wurtzite ZnSe (P63mc), -3% uniaxial strain along [11-20] | LDA | calculated minimum direct band gap 0.912 eV; vs experimental value: unstrained ZnSe (wurtzite, P63mc): band gap 2.8 eV
Cu2CdGeTe4 (I-42m), -1% uniaxial strain along [001] | B1WC | calculated energy band gap 0.7 eV
UCoGa5 (P4/mmm), uniaxial strain ε = +3% along [001] | PBEsol | cell volume per atom 17 Å^3/atom; vs experimental value: unstrained UCoGa5 (P4/mmm): volume 17.21 Å³/atom (diffraction)
Pd2B (I4/mcm) | mBEEF | electronic DOS in a window of about ±0.2 eV centered on the Fermi energy 0.355 states/eV per atom
MoRu4Co3 (Cmm2), at 4.5 GPa | r2SCAN | electronic DOS in a window of about ±0.2 eV centered on the Fermi energy 0.958 states/eV per atom | spin polarization near the Fermi level -5.94 % | highest spin magnetic moment among all atomic sites 1.397 μ_B
HgBe6Te7 (I-4m2) | MACE-MPA-0 (machine-learned potential) (remark: without LO-TO splitting) | highest-frequency Γ mode without LO–TO splitting 542 cm^-1
Pd2MnGa (Fm-3m) | r2SCAN | bulk modulus B 154 GPa
Cd2Zn3Ga3 (R32), +3% biaxial strain in the (0001) plane, other dimensions held | HSE06 | calculated energy band gap 0.0 eV
BaAg2Ga (R-3m) | r2SCAN+D3(BJ) | electronic DOS in a window of about ±0.2 eV centered on the Fermi energy 0.528 states/eV per atom | avg. Fermi velocity v_F 5.850 10⁵ m/s
SiGe7 (P-4m2) | PET-OMat-S (machine-learned potential) | formation energy from the elements 0.0 eV per atom
Ga2Al5As4Bi3 (R3m) | optB86b-vdW (remark: doubtful: it includes the strain energy of another functional's geometry) | formation energy from the elements -0.2 eV per atom
CAuClSe (Cmcm), -1.5% (010) biaxial strain, out-of-plane dimension fixed | HSE06+D3 | calculated energy band gap 2.9 eV
Sr2GeO2S2 (C2/m), lattice fixed to that of Sr2SnO2S2 | HSE06 | calculated energy band gap 2.8 eV
Cs2MnF6 (P-3m1), biaxial ε_∥ = -2%, (0001) plane | r2SCAN | net magnetization 0.3 μ_B/atom
Y2P (P4/nmm) | PBEsol | lowest zone-center optical phonon frequency (negative if imaginary) 101.2 cm^-1
ordered Sb2S0.5Se0.5Te2, 2D form | PBEsol (remark: doubtful) | E_vac − E_CBM 4.1 eV
BaSr3Pt4Te4 (C2/m), -1% uniaxial strain along [010] | PBEsol | cell volume per atom 26 Å^3/atom
CoNi5 (P-62m), biaxial ε_∥ = -1%, (0001) plane | TM | electronic DOS in a window of about ±0.2 eV centered on the Fermi energy 1.395 states/eV per atom | spin polarization near the Fermi level -78.55 % | highest spin magnetic moment among all atomic sites 1.847 μ_B
PbSn2ZnS4 (P2/m) | PBEsol | cell volume per atom 22 Å^3/atom
B2AsSb (R3m) | HSE06 | calculated minimum direct band gap 1.892 eV
FeNi4Zn2Sn (P4/mmm) | MACE-MPA-0 (machine-learned potential) (remark: not the ground state; doubtful: it relaxed to a cell whose proportions differ from the given one's by over 8%) | formation energy from the elements -0.1 eV per atom
TaAg3 (P4/nmm) | PET-MAD-S 1.6 (machine-learned potential) | formation energy from the elements 0.1 eV per atom
ordered NiBr0.5Cl1.5 (P-1), P-1 ordering, 50% unlike pairs | LDA (remark: doubtful: it includes the strain energy of another functional's geometry) | E − E(P1 order, 50% unlike pairs) -1.305 meV atom⁻¹
ZrHf4Co (P4/mmm) | SCAN+rVV10 | electronic DOS in a window of about ±0.2 eV centered on the Fermi energy 1.067 states/eV per atom